stannite SnHgCu₂Se₄, applied [001]–[110] shear of +3% by PBEsol (remark: without LO-TO splitting) => top optical phonon 224 cm⁻¹
Ba2CoGa (space group R3m), +1% uniaxial strain along [11-20], other dimensions held by r2SCAN (remark: without LO-TO splitting) => top optical phonon 181 cm⁻¹
zircon-type HfSiO₄ by HSE06 (remark: without LO-TO splitting) => top optical phonon 1030 cm⁻¹ [experimental value: highest zone-centre phonon 1022 cm⁻¹ (powder, Raman spectroscopy)]
LuCaNO (space group Pmma, #51) by PBEsol (remark: without LO-TO splitting) => top optical phonon 549 cm⁻¹
AgZnSO4F (space group C2/c), on the lattice of NaZnSO4F by HSE06 (remark: without LO-TO splitting) => top optical phonon 1159 cm⁻¹
AlNi₆Zr (space group P4/mmm, #123), +3% equibiaxial strain in (110) by EAM (force field) (remark: without LO-TO splitting) => top optical phonon 323 cm⁻¹
Li₄Na₂AsSb (space group Pmm2, #25) by PET-MAD-S 1.6 (machine-learned potential) (remark: without LO-TO splitting) => top optical phonon 432 cm⁻¹
Al₂In₂PAs₃ (space group R3m, #160) by GFN1-xTB (tight binding) (remark: without LO-TO splitting) => top optical phonon 363 cm⁻¹
ZrRhP (space group F-43m) by PBEsol (remark: without LO-TO splitting) => top optical phonon 259 cm⁻¹
MgS (space group R3m, #160) by PET-MAD-S 1.6 (machine-learned potential) (remark: without LO-TO splitting) => top optical phonon 381 cm⁻¹ [experimental value: MgS (Fm-3m): highest zone-centre phonon 240 cm⁻¹ (infrared spectroscopy)]
HgCu₂BrCl₂I (space group P1, #1), +1.6% equibiaxial strain in (001) by HSE06 (remark: without LO-TO splitting) => top optical phonon 215 cm⁻¹
Ni₄CdSc (space group F4̄3m, #216), in the unit cell of ScMnNi₄ by r2SCAN (remark: without LO-TO splitting) => top optical phonon 372 cm⁻¹
LaHBrI (space group R3m, #160) by r²SCAN+D3(BJ) (remark: without LO-TO splitting) => top optical phonon 938 cm⁻¹
GaAg₂NaCl₆ (space group R3, #146), in the unit cell of NaAg₂InCl₆ by r2SCAN (remark: without LO-TO splitting) => top optical phonon 270 cm⁻¹
NbYO₄ (space group C2/m, #12) by MACE-MPA-0 (machine-learned potential) (remark: without LO-TO splitting) => top optical phonon 819 cm⁻¹ [experimental value: NbYO4 (M fergusonite (monoclinic), C2/c): highest zone-centre phonon 815 cm⁻¹ (powder, Raman-active modes only, Raman spectroscopy)]
AlGa₄As₃N₂ (space group C2, #5), at 8 gigapascals by HISS (remark: without LO-TO splitting) => top optical phonon 665 cm⁻¹
IrNaS₂ (space group R3m, #160) by PBEsol (remark: without LO-TO splitting) => top optical phonon 344 cm⁻¹
CSe₂ (space group C2/c, #15) by rVV10 (remark: without LO-TO splitting) => top optical phonon 1210 cm⁻¹
Nb₂SiSb₃ (space group P4̄m2, #115) by PBEsol (remark: without LO-TO splitting) => top optical phonon 317 cm⁻¹
YNiAuZn (space group R3m), +2.25% biaxial strain in the (0001) plane, other dimensions held by PBEsol (remark: without LO-TO splitting) => top optical phonon 194 cm⁻¹
K₄TeSe (space group P4/mmm, #123), in the unit cell of Rb₄TeSe by PBEsol (remark: without LO-TO splitting) => top optical phonon 129 cm⁻¹
ZnAuCa₄ (space group P4/mmm, #123) by PBEsol (remark: without LO-TO splitting) => top optical phonon 194 cm⁻¹
NiCuV (space group P6̄m2, #187), in the unit cell of VPtNi by HSE06 (remark: doubtful: the cells may be in different spin or electronic states, so their differences needn't come from the stated change; without LO-TO splitting) => top optical phonon 219 cm⁻¹
Pb4HgS2Se3 (space group R3m) by r2SCAN (remark: without LO-TO splitting) => top optical phonon 232 cm⁻¹